W2SrBaO8 in I-4, no. 82 by TPSS → calculated bandgap energy 4.48 eV
La2InO2 in I4/mmm, +1.6% biaxial strain in the (001) plane, other dimensions held by GGA-PBEsol → calculated bandgap energy 0.00 eV
SnZrBaO5 in C2/c, no. 15 by LDA → calculated bandgap energy 2.43 eV
In in I4/mmm, no. 139 by r²SCAN+rVV10 → calculated bandgap energy 0.00 eV [experimental value: band gap = 0 eV (a metal, no gap)]
Cs2CdPb in Cmcm by optB88-vdW → calculated bandgap energy 0.21 eV
BaB2HfO6 in R-3, no. 148 by rSCAN → calculated bandgap energy 5.38 eV
ScSe3 in Cmcm, no. 63, +2.4% uniaxial deformation along [010], cell otherwise fixed by r²SCAN+D3(BJ) → calculated bandgap energy 0.00 eV
Cu2Y3GdO8 in Amm2, no. 38, uniaxial [010] strain of -2% by GGA-PBEsol → calculated bandgap energy 0.00 eV
GeSe2 in I-42d, no. 122, under an applied pressure of 2 GPa by r²SCANh → calculated bandgap energy 2.31 eV [experimental value: GeSe2 (amorphous) at ambient pressure: optical gap = 2.18 eV (298 K, Tauc gap)]
NiAs-type MgTe in P63/mmc by M06 → calculated bandgap energy 2.08 eV [experimental value: MgTe (phase not stated): band gap = 3.49 eV]
Mg2Hf2Pt4SbAs3 in C2, -2.4% biaxial strain in the (001) plane by r²SCAN → calculated bandgap energy 0.00 eV
Al5RhCo in R3m, no. 160 by r²SCAN → calculated bandgap energy 0.00 eV
Ga2Mn5Si in I4/mmm, no. 139 by HSE → calculated bandgap energy 0.00 eV
ZnPd3 in Cmmm, no. 65 by HSE → calculated bandgap energy 0.00 eV
CSe2 in Cmce, no. 64, under an applied pressure of 4.5 GPa by HSE → calculated bandgap energy 1.59 eV
AlPO4 in P6422, +2% biaxial strain in the (0001) plane by r²SCAN+rVV10 → calculated bandgap energy 6.06 eV [experimental value: unstrained AlPO4 (phase not stated): optical gap = 8.1 eV]